DFT results

OFR2 predicts that TaMoWReSe8 (Pmm2) has a calculated energy gap of 0.00 eV.

HSE06+D3 predicts that C$_{2}$H$_{4}$P$_{4}$ (Cc, no. 9) has a calculated minimum direct band gap of 3.141 eV and a harmonic mean of the directional hole effective masses of 2.235 mₑ.

r2SCAN gives Ti3Ru2Al (P4/mmm) a near-Fermi-level density of states (DOS, window half-width ≈ 0.2 eV) of 0.645 states/eV per atom, an arithmetic mean of the Voigt and Reuss shear moduli of 84.96 GPa, a Hill-averaged Young's modulus of 220.4 GPa, a C$_{11}$ of 321.6 GPa, a C$_{12}$ of 98.87 GPa and a C$_{13}$ of 147.9 GPa.

PBEsol gives Al4SnC2Se (P-6m2) a near-Fermi-level density of states (DOS, window half-width ≈ 0.2 eV) of 0.157 states/eV per atom.

PBEsol predicts that CoCuAl$_{2}$ (P4/mmm, no. 123) (lattice parameters set to RuCuAl$_{2}$ values) (remark: without LO-TO splitting) has a highest optical phonon frequency at Γ of 384 cm⁻¹.

PET-OMAD-S (machine-learned potential) gives Nb$_{2}$Ag (Fmmm, no. 69) a formation energy from the elements of 0.11 eV atom⁻¹.

HSE06 predicts that ScSb (scandium antimonide) (Pm-3m, no. 221) has a formation energy from the elements of -0.67 eV atom⁻¹. Experimentally, ScSb (Fm-3m) has a formation enthalpy of -224 kJ/mol (298 K, direct synthesis calorimetry).

SevenNet-0 (machine-learned potential) gives Sn$_{2}$GePb (I-42d, no. 122) (+1.5% [001] uniaxial strain, lateral dimensions fixed) an E$_{strain}$ of 0.959 meV per atom and a tension-positive uniaxial stress of 0.569 GPa.

r2SCAN predicts that NiAs-type scandium monotelluride ((10-10) biaxial strain, ε = -1.5%) has a near-Fermi-level density of states (DOS, window half-width ≈ 0.2 eV) of 0.766 states/eV per atom, an E$_{strain}$ of 4.592 meV per atom and an average in-plane stress (σ$_{xx}$ + σ$_{yy}$)/2 (tensile > 0) of -1.757 GPa.

PBEsol predicts that AgBC$_{4}$N$_{4}$ (silver tetracyanoborate) (P-43m, no. 215) (+0.8% [001] uniaxial strain) (remark: doubtful) has a harmonic mean of the directional hole effective masses of 3.893 mₑ.

r2SCAN predicts that TaPb$_{2}$ (Fddd, no. 70) (+2% [010] uniaxial strain) has a length of lattice vector a of 5.811 Å, a lattice constant b of 10.19 Å, a lattice parameter c of 19.77 Å, a mass per unit volume of 13.51 g/cm^3, a nearest-neighbor distance averaged over all atoms of 2.973 Å and a minimum first-shell coordination distance d$_{min}$ of Pb of 2.948 Å.

r2SCAN gives Cs2UO4 (I4/mmm) (+2.25% biaxial strain in the (001) plane) a static ε$_{r}$ of 15.0.

EAM (force field) gives Ti$_{2}$CuAl (P2$_{1}$/m, no. 11) (-1.2% [100] uniaxial strain) (remark: doubtful: it relaxed to a cell whose proportions differ from the given one's by over 8%) an E$_{strain}$ of 0.176 meV per atom and a tension-positive uniaxial stress of -0.323 GPa.

MACE-MPA-0 (machine-learned potential) gives Co2NiSn (P4/mmm) (remark: doubtful: it relaxed to a cell whose proportions differ from the given one's by over 8%) a formation energy from the elements of 0.03 eV atom⁻¹.

rVV10 predicts that C$_{8}$H$_{4}$Cr$_{2}$O$_{8}$P$_{2}$ (Cmce, no. 64) has a formation energy from the elements of -0.68 eV atom⁻¹.

TPSS gives Si (silicon) (C2/m, no. 12) a calculated energy gap of 0.72 eV. Measurements on Si (Fd-3m) find a band gap of 1.11 eV (300 K).

AM05 gives CuSbSn (R-3m) a reflectance R at λ = 589 nm of 85.05 %, a RI at 589 nm of 1.083, an imaginary part of the refractive index at 589 nm of 4.964, a RI at 193 nm of 0.707 and an imaginary part of the refractive index at 193 nm of 2.181.

HSE06 predicts that Li3PSe4 (Pmn21) (-2.4% biaxial strain in the (010) plane, other dimensions held) has a calculated minimum direct band gap of 2.962 eV and an average in-plane stress (σ$_{xx}$ + σ$_{yy}$)/2 (tensile > 0) of -1.634 GPa.

PBEsol predicts that Ba3ZrHf2O9 (P4/mmm) (at 3 GPa) (remark: doubtful) has a harmonic mean of the directional hole effective masses of 1.192 mₑ.

r2SCAN predicts that Ta$_{4}$N$_{5}$ (I4/m, no. 87) (-1.5% [100] uniaxial strain) has a near-Fermi-level density of states (DOS, window half-width ≈ 0.2 eV) of 0.159 states/eV per atom, an E$_{strain}$ of 4.237 meV per atom and a tension-positive uniaxial stress of -7.956 GPa.

PET-OMAD-S+D3(BJ) (machine-learned potential) predicts that AlGeS$_{3}$ (P-31m, no. 162) has a C$_{44}$ of 2.92 GPa and a polycrystalline Poisson's ratio ν (Hill average) of 0.295.

evGW0@PBEsol gives monoclinic Y2O3 (C2/m) (+1.5% biaxial strain in the (010) plane) a calculated minimum direct band gap of 5.988 eV. Experimentally, unstrained Y2O3 (cubic, Ia-3) has a band gap of 5.6 eV.

LDA predicts that Sn$_{4}$Si$_{3}$ (R3m, no. 160) ((0001) biaxial strain, ε = +1%) has a near-Fermi-level density of states (DOS, window half-width ≈ 0.4 eV) of 0.096 states/eV per atom.

PET-OMAD-S (machine-learned potential) predicts that Pb$_{2}$Ge$_{3}$C (Cm, no. 8) (2 GPa) has a volume of 23.0 Å^3/atom.

PET-OMat-S (machine-learned potential) gives PuRu (Pm-3m, no. 221) (+2.4% [110] uniaxial strain, lateral dimensions fixed) (remark: without LO-TO splitting) a highest optical phonon frequency at Γ of 112 cm⁻¹.

PBEsol+DMFT gives Fe5Co2Pd (I-4m2) (+0.5% biaxial strain in the (001) plane) a largest persistent d-electron local moment in the paramagnet of 2.326 μB and a largest unscreened (instantaneous) d-shell local moment of 2.634 μB.

HSE06 predicts that Cs2BaSn2Te4 (C2/m) has a volume of 43.3 Å^3/atom.

PET-MAD-S 1.6 (machine-learned potential) predicts that Hg$_{4}$Sn$_{2}$S$_{3}$Te$_{3}$ (P3m1, no. 156) has a formation energy from the elements of -0.14 eV atom⁻¹.

r2SCAN predicts that SrCu (R-3m, no. 166) ((0001) biaxial strain, ε = -0.75%) has a length of lattice vector a of 4.261 Å, a lattice parameter c of 23.55 Å, a mass per unit volume of 4.067 g/cm^3, a nearest-neighbor distance averaged over all atoms of 2.823 Å, a minimum first-shell coordination distance d$_{min}$ of Sr of 3.185 Å and a longest Sr–neighbour distance in the first coordination sphere of 3.190 Å.

SevenNet-l3i5 (machine-learned potential) gives Cu$_{2}$GaInO$_{4}$ (P-3m1, no. 164) (remark: without LO-TO splitting) a highest optical phonon frequency at Γ of 692 cm⁻¹.

LDA gives Co$_{2}$PdPtFe$_{8}$ (C2/m, no. 12) a net magnetization of 2.05 μ_B/atom.

rev-vdW-DF2 gives WMo$_{3}$S$_{4}$Se$_{2}$Te$_{2}$ (P3m1, no. 156) (0% unlike-species pairs, P3m1 ordering) a calculated energy gap of 0.00 eV.